Computed values

Formula; Space group; System; observed; Theory; Remark; Result
Sb₂AsSe₂; C2/m; free-standing 2D crystal, 2 layers thick; -; HSE06+D3; -; energy of cleavage 0.43 J m-2
Mg₄LaZn; Pmma; V_{Mg}⁰ defect (next to 2 La, 8 Mg and 2 Zn), 24-atom supercell; -; optB86b-vdW; -; density of states within about 0.4 eV of the Fermi energy 0.657 states/eV per atom
palladium monoselenide; P6₃/mmc; -; PdSe (P42/m): band gap = 0.2 eV (thermal gap); PBEsol+DMFT; -; calculated Eg 0.00 eV
UPS; P4/nmm; (100) surface, 5.6 Å film; bulk UPS (P4/nmm): band gap = 0 eV (metallic, no gap); PBEsol+SOC; -; calculated Eg 0.00 eV
MgAl₂Se₄; -; In_{Al} defect in a sheet, 1-in-8 replacement; -; mBEEF; doubtful: it includes the strain energy of another functional's geometry; energy of substitution 0.97 eV
SrZnIn₃; Fmm2; -; -; HSE; -; density of states within about 0.4 eV of the Fermi energy 0.245 states/eV per atom
Sc₈Se₃S₃; C2/m; -; -; GGA-PBEsol; -; average volume per atom 20.1 Å3/atom
Ba3Al4; Immm; (100) surface, 11.4 Å film; -; TASK; -; density of states within about 0.2 eV of the Fermi energy 0.833 states/eV per atom
BaPdO3; C2/m; (100) surface, 9.7 Å film; -; r²SCAN; -; E_surf 0.51 J m-2
Ge₂Bi₃SbTe₈; Pm; -; -; r2SCANh; -; calculated Eg 1.02 eV
LaRuNAs; P4/nmm; V_{La}⁰ defect, 32-atom supercell; -; TM; -; density of states within about 0.4 eV of the Fermi energy 0.408 states/eV per atom
TaNbW2S8; P-6m2; neutral W vacancy, 48-atom cell, from the pure elements; -; PET-MAD-S 1.6 (machine-learned potential); doubtful: it includes the strain energy of another functional's geometry; formation energy 5.61 eV
BaTiP₂S₈; P3̄; As_{P} defect, 1-in-6 replacement; -; evGW0@PBEsol; -; "calculated widest band gap in the vicinity of the Fermi level 1.849 eV; calculated E_gap (HOMO-LUMO) 1.849 eV"
MgWPt₂; P4/mmm; V_{Mg}⁰ defect, 32-atom supercell; -; GGA-PBEsol; -; density of states within about 0.4 eV of the Fermi energy 0.474 states/eV per atom
Y₂Ir₃CoGa₄; P4̄m2; -; -; r2SCAN+SOC; -; density of states within about 0.4 eV of the Fermi energy 0.496 states/eV per atom
SnB₂TiO₆; R3̄; -; -; HISS; -; "calculated widest band gap in the vicinity of the Fermi level 3.841 eV; calculated E_gap (HOMO-LUMO) 3.841 eV"
Zr2TiS6; -; neutral S vacancy (next to 1 Ti and 2 Zr) in a sheet, 27-atom cell; -; GGA-PBEsol; doubtful: the moment doesn't fit the electron count, so bands are partly filled on this k-mesh; "total spin moment per cell 0.999 μB; maximum atom-resolved spin moment 0.194 μB"
3R-LaCuO₂; -; W_{La} defect, 1-in-8 replacement; -; r²SCAN; -; total spin moment per cell 3 μB
Ta₃B₄; Immm; -; -; r2SCAN+D3(BJ); -; density of states within about 0.4 eV of the Fermi energy 0.256 states/eV per atom
In₅Se₆; C2/m; Cl_{Se} defect (site 2 of 2), 5.56% Cl substitution; -; GGA-PBEsol; -; density of states within about 0.4 eV of the Fermi energy 0.244 states/eV per atom
TiTaNiAu; P4mm; -; -; r²SCAN; -; "density of states within about 0.2 eV of the Fermi energy 0.472 states/eV per atom; average band velocity magnitude at EF 4.570 10⁵ m/s"
La₂Pt₈NiPd; P6̄m2; -; -; r²SCAN; -; bulk modulus 187 GPa
Mn₂Fe₃Co₂; -; (110) slab, roughly 11 angstroms thick, using the ordered phase's crystallographic axes, outermost cobalt atoms replaced by nickel; -; GGA-PBEsol; -; magnetic moment 1.76 μB per atom
Si₃GeS₄Se₄; P1; -; -; r2SCAN+D3(BJ); -; conduction-band effective mass 0.91 m_e
ZnIr2Sn2; P-3m1; -; -; r²SCAN; -; density of states within about 0.4 eV of the Fermi energy 0.374 states/eV per atom
RhCu₂; P3̄m1; (0001)-oriented surface, 6.3 Å slab; -; HSE12s; -; density of states within about 0.2 eV of the Fermi energy 0.471 states/eV per atom
LaPt₆Ge₃Si; P6̄m2; -; -; GGA-PBEsol; -; density of states within about 0.4 eV of the Fermi energy 0.403 states/eV per atom
KInSbH; R3m; (112̄0)-oriented surface, 9.1 Å slab; -; MS-PBEl; doubtful: it includes the strain energy of another functional's geometry; E_surf 0.34 J m-2
GaB₅P₆; P1; Si_{B} defect (site 3 of 5), 1-in-10 replacement; -; r²SCAN; -; "a 3.311 angstrom; lattice parameter b 5.478 angstrom; c-axis lattice parameter 9.043 angstrom; mean dopant–neighbour distance over the 4 closest atoms 2.208 angstrom; ΔV/V (per-atom volumes) 3.724 %"
Ta4Nb2C5; C2/m; (110) surface, 4.5 Å film; -; r²SCAN; -; density of states within about 0.2 eV of the Fermi energy 0.682 states/eV per atom
MgAg2In; Fm-3m; -; -; MS-B86bl; doubtful: it includes the strain energy of another functional's geometry; formation enthalpy -0.22 eV per atom
Sr₂NiO₃Cl; -; (100) slab, approximately 8 Å thick; -; DFT-LDA; -; work function 4.65 eV